Calculated properties

We ran hybrid DFT (HSE06) on a P_O center in trigonal silver fulminate (AgNCO) (1 in 6) and found that its calculated largest gap near EF is 1.841 eV and its calculated E_LUMO − E_HOMO is 0.000 eV.
When a v_Mn^{0} center in Mn2Na3SbO6 (C2/m, #12) (48-atom cell) is calculated with HISS, the calculated largest gap near EF is 3.001 eV, the calculated E_LUMO − E_HOMO is 3.001 eV, the net spin magnetic moment per cell is 3 Bohr magnetons and the maximum atom-resolved spin moment is 4.472 Bohr magnetons.
We ran hybrid DFT (HSE06) on an As_Te center (site 1 of 2) in ZnCu2SiSTe3 (Cm, #8) (1 in 12) (remark: doubtful: the run may have ended in a false, metastable or unconverged electronic or spin state) and found that its calculated largest gap near EF is 1.228 eV and its calculated E_LUMO − E_HOMO is 0.000 eV.
We ran r2SCAN+SOC on CuCeCsS3 (Cmcm, #63) and found that its calculated largest gap near EF is 0.722 eV and its calculated E_LUMO − E_HOMO is 0.722 eV.
We ran DSH on a Cd_Ga center in AlGaNiO4 (Imma, #74) (1 in 4) (remark: not the ground state) and found that its calculated largest gap near EF is 3.170 eV, its calculated E_LUMO − E_HOMO is 0.000 eV, its net spin magnetic moment per cell is 7 Bohr magnetons and its maximum atom-resolved spin moment is 1.773 Bohr magnetons.
When a Pd_Mo center in wolframite-type magnesium molybdate (1 in 4) is calculated with DFT (r2SCAN) (remark: doubtful), the calculated largest gap near EF is 1.273 eV. In the lab, undoped MgMoO4 (C2/m) shows a band gap of 4.97 eV (single crystal, optical absorption edge).
We ran hybrid DFT (HSE06) on Sn3Ge2SiN8 (R3m, #160) and found that its calculated largest gap near EF is 1.940 eV and its calculated E_LUMO − E_HOMO is 1.940 eV.
When a neutral Tl vacancy in LiTl2GaF6 (P-3m1) (30-atom cell) is calculated with DFT-PBEsol, the calculated largest gap near EF is 3.961 eV and the calculated E_LUMO − E_HOMO is 0.340 eV.
We ran hybrid DFT (HSE06) on ε-indium(II) selenide and found that its calculated largest gap near EF is 1.173 eV and its calculated E_LUMO − E_HOMO is 1.173 eV. In experiments on InSe (P-6m2), the band gap is 1.31 eV (4 K, near-band-edge photoluminescence peak).
When a v_H^{0} center in KHBr2 (P6_3/mmc, #194) (32-atom cell) is calculated with HISS, the calculated largest gap near EF is 2.976 eV, the calculated E_LUMO − E_HOMO is 2.601 eV, the net spin magnetic moment per cell is 1 Bohr magnetons and the maximum atom-resolved spin moment is 0.425 Bohr magnetons.
We ran hybrid DFT (HSE06) on a neutral O vacancy (next to 2 In and 1 Tl) in K2TlInO4 (P2/m) (32-atom cell) and found that its calculated largest gap near EF is 2.118 eV and its calculated E_LUMO − E_HOMO is 2.118 eV.
We ran hybrid DFT (HSE06) on wurtzite-stannite CZGS (Pmn2_1, #31) and found that its calculated largest gap near EF is 1.830 eV and its calculated E_LUMO − E_HOMO is 1.830 eV. Measurements on Cu2ZnGeS4 (Pmn21) find a band gap of 2.04 eV (orthorhombic).